When Hf2VN3 (I4/mmm) is calculated with GGA-PBEsol, the mean atomic volume is 11 Å3/atom.

When Y3GeN3O2 (Fmm2, orthorhombic) is calculated with AM05, the calculated energy band gap is 2.2 eV.

We ran GGA-PBEsol on TiZrHf2N4 (P2/m, monoclinic) (under biaxial strain of +2% in the (001) plane) and found that its unit cell dimension a is 5.561 Å, its b lattice parameter is 3.221 Å, its c is 5.391 Å, its density is 10.12 g/cc, its nearest-neighbor distance averaged over all atoms is 2.238 Å and its shortest Hf–neighbor distance in the first coordination shell is 2.231 Å.

When PbSiO3 (R32, rhombohedral) (lattice fixed to that of PbGeO3) is calculated with GGA-PBE, the nearest-neighbor distance averaged over all atoms is 2.032 Å and the Si-site bond length averaged over the 6 nearest neighbours is 1.944 Å.

We ran GGA-PBEsol on Ti2Ru (Fm-3m, cubic) and found that its heat of formation is -0.1 eV atom⁻¹.

We ran GGA-PBE on In2Mg4SbAs (P4/mmm, tetragonal) (remark: doubtful) and found that its mean density of states in a window of roughly ±0.2 eV centred on E_F is 0.445 states/eV per atom.

We ran rSCAN on TaZr (P-3m1, trigonal) and found that its mean atomic volume is 20 Å3/atom.

We ran GGA-PBEsol on Co3Cu5 (P-6m2, hexagonal) and found that its heat of formation is 0.5 eV atom⁻¹.

Experimentally, SiC (F-43m) has a smallest direct gap of 6.0 eV (3C, 298 K). When 3C-SiC is calculated with MS2, the calculated E_g^dir is 4.873 eV.

When TiZr2HfO8 (Cmm2, orthorhombic) (under biaxial strain of -4.5% in the (001) plane) is calculated with PET-OMAD-S+D3(BJ) (machine-learned potential), the E_strained − E_unstrained is 57.36 meV atom⁻¹ and the average in-plane stress (σ_xx + σ_yy)/2 (tensile > 0) is -17.99 GPa.

When B2 RuNb is calculated with vdW-DF-cx, the heat of formation is -0.1 eV atom⁻¹.

When VTiO4 (I-4m2, tetragonal) (P = 4 GPa) is calculated with LDA, the mean density of states in a window of roughly ±0.2 eV centred on E_F is 0.504 states/eV per atom, the spin polarisation near the Fermi level is 80.82 % and the max. atomic spin moment m_s is 0.754 μB.

We ran AM05 on ordered Ta0.75Nb0.25Ni2 (P3m1, trigonal) ([0001], [1-100] shear strain component = +4.5%) and found that its mean density of states in a window of roughly ±0.4 eV centred on E_F is 1.272 states/eV per atom.

When Ga5InAs3P3 (P3m1, trigonal) is calculated with r²SCAN, the directional harmonic mean hole mass ⟨1/m_h*⟩⁻¹ is 0.276 m_e.

We ran r²SCAN on ScYO3 (R-3c, rhombohedral) and found that its calculated E_g^dir is 4.432 eV.

When ordered Cd0.25Zn0.75Se (P-43m, cubic) (under biaxial strain of -0.8% in the (001) plane) is calculated with GGA-PBEsol, the mean atomic volume is 24 Å3/atom.

When AlBNAs (P-6m2, hexagonal) is calculated with PBE+D3 (remark: doubtful), the directional harmonic mean hole mass ⟨1/m_h*⟩⁻¹ is 1.042 m_e.

We ran GGA-PBEsol on Sc2GaInN4 (P3m1, trigonal) and found that its mean atomic volume is 14 Å3/atom.

When WTeO6 (P4mm, tetragonal) is calculated with SevenNet-l3i5 (machine-learned potential), the Hill shear modulus is 111.6 GPa, the Young's modulus (Voigt–Reuss–Hill average) is 271.8 GPa, the frequency of the highest optical mode at Γ in the computed cell is 962.0 1/cm, the Poisson's ratio (Hill) is 0.218, the longitudinal wave speed c_L in a polycrystal is 7.213 km/s and the aggregate shear-wave velocity V_S is 4.331 km/s.

When Li2PdGa (F-43m) is calculated with GGA-PBE, the mean atomic volume is 14 Å3/atom.

When IrCo2Ni (P3m1) is calculated with r²SCAN, the total magnetic moment per atom is 1.3 μB per atom.

We ran LDA on NaCl-type SrTe (under biaxial strain of -1.6% in the (001) plane) (remark: doubtful) and found that its average electron effective mass is 0.31 m_e.

When ZnIr2Si2 (P-3m1, trigonal) is calculated with PET-MAD-S 1.6 (machine-learned potential), the mean atomic volume is 15 Å3/atom.

We ran GGA-PBEsol on AlBaSi (P-6m2, hexagonal) (under biaxial strain of -0.5% in the (0001) plane) (remark: without LO-TO splitting) and found that its highest phonon wavenumber at q = 0 (without LO–TO splitting) is 426 1/cm.

Experiment gives unstrained WP2 (C2/m) a volume of 14.60 Å³/atom (diffraction). We ran GGA-PBE on alpha-WP2 (under biaxial strain of -0.5% in the (001) plane) and found that its mean atomic volume is 15 Å3/atom.

We ran GGA-PBEsol on In2S (Pn-3m) and found that its mean density of states in a window of roughly ±0.2 eV centred on E_F is 0.981 states/eV per atom.

When LaF3 (Pnma, orthorhombic) (uniaxial [100] strain of +1%) is calculated with GGA-PBE, the maximum distance from La to its first-shell neighbors is 2.538 Å and the average transverse strain is -0.417 %.

We ran GFN1-xTB (tight binding) on WSSe (R3m, rhombohedral) and found that its mean atomic volume is 18 Å3/atom.

When InHgScC2 (P-4m2, tetragonal) is calculated with optB88-vdW, the mean atomic volume is 18 Å3/atom.

When Nb2CN (Pmc21) (at 4.5 GPa) is calculated with GGA-PBEsol, the mean density of states in a window of roughly ±0.2 eV centred on E_F is 0.601 states/eV per atom.

When a sheet of CuI (-3% uniaxial strain in its plane, at right angles to a shortest lattice vector) is calculated with RPBE, the calculated energy band gap is 2.3 eV.

In experiments on SnSe0.75S0.25 (alloy, Pnma), the band gap is 0.94 eV (300 K). We ran HSE06@PBE on ordered SnSe0.75S0.25 (Pm-3m, cubic) (remark: doubtful: the step to a band edge, which was taken from another method's bands, may not hold here) and found that its calculated energy band gap is 0.0 eV.